DFT results

Task: estimate the HSE result for Al3Ru2Zn [Cmmm, No. 65] (in the unit cell of Ru2AuAl3).
Answer: computed bandgap energy 0.00 eV

Q: What does rVV10 give for Ca3Fe2O5 [Immm, No. 71]?
A: The computed bandgap energy is 0.00 eV.

Q: What does LDA give for O2Sn [I-4, No. 82]?
A: The computed bandgap energy is 2.30 eV.
Experimentally, O2Sn (phase not stated) has a band gap of 3.6 eV (macroscopic bulk).

Task: estimate the GGA-PBEsol result for AuLa2 [P-3m1, No. 164] (in the unit cell of La2Ir).
Answer: computed bandgap energy 0.00 eV

Task: estimate the SCAN0 result for NaCuHgSnSe4 [I-4].
Answer: computed bandgap energy 1.53 eV

Task: estimate the HSEsol+SOC result for AgCs3Cu3K [Pmm2, No. 25] (remark: doubtful: it relaxed to a cell whose proportions differ from the given one's by over 8%).
Answer: computed bandgap energy 0.00 eV

Task: estimate the HSE result for AlB2 [P6/mmm, No. 191] (-0.5% strain applied along the [0001] axis).
Answer: computed bandgap energy 0.00 eV

Q: What does r²SCAN give for O3Te [P6322, No. 182] (remark: doubtful)?
A: The computed bandgap energy is 0.88 eV.
Experimentally, O3Te (VF3-type rhombohedral (phase I, beta-O3Te), R-3c) has a band gap of 3.25 eV (powder).

Q: What does vdW-DF-cx give for AuSnSb [P3m1] (at 6 GPa)?
A: The computed bandgap energy is 0.00 eV.

Q: What does evGW@r²SCAN give for TiRhAs [F-43m] (-1% uniaxial strain along [111])?
A: The computed bandgap energy is 1.32 eV.

Q: What does LDA give for Hf3Se8W [P-6m2, No. 187] (in the unit cell of WHf3S8)?
A: The computed bandgap energy is 0.00 eV.

Task: estimate the DD-RSH-CAM result for Cd4MgSe5 [I-4m2] (on the lattice of Cd4MgS5).
Answer: computed bandgap energy 2.67 eV

Q: What does vdW-DF3-opt1 give for Ge3Pb3Sn4 [R3m, No. 160]?
A: The computed bandgap energy is 0.00 eV.

Q: What does r²SCAN-L give for MgZr4Cu [P4/mmm]?
A: The computed bandgap energy is 0.00 eV.

Task: estimate the HISS result for NiRu2 [P-3m1, No. 164] (+0.8% equibiaxial strain in (0001)).
Answer: computed bandgap energy 0.00 eV

Q: What does HSE give for AgAsKRb [P21/m, No. 11]?
A: The computed bandgap energy is 1.68 eV.

Q: What does HSE give for Ag2CdGeSe2Te2 [Fmm2, No. 42]?
A: The computed bandgap energy is 0.44 eV.

Q: What does vdW-DF3-opt1 give for Au4Ba2GaIn2Zn [C222, No. 21]?
A: The computed bandgap energy is 0.00 eV.

Q: What does HSEsol give for CoPS [P213]?
A: The computed bandgap energy is 2.07 eV.
Experiment gives CoPS (pyrite-type derivative, tetragonal) a band gap of 0.4 eV (298 K).

Q: What does GGA-PBEsol give for AuBiMg [C2/m, No. 12] (in the unit cell of AgMgBi)?
A: The computed bandgap energy is 0.00 eV.

Q: What does r²SCAN+D3(BJ)+SOC give for ReS3SeSn [P3m1, No. 156]?
A: The computed bandgap energy is 0.00 eV.

Q: What does LDA give for Hg3S2Se [Imm2, No. 44]?
A: The computed bandgap energy is 0.00 eV.

Task: estimate the r²SCAN result for BaCu2Ga2Sr [P-3m1, No. 164].
Answer: computed bandgap energy 0.00 eV

Q: What does AM05 give for CdLa3O [Pm-3m, No. 221] (+2% strain applied along the [110] axis)?
A: The computed bandgap energy is 0.00 eV.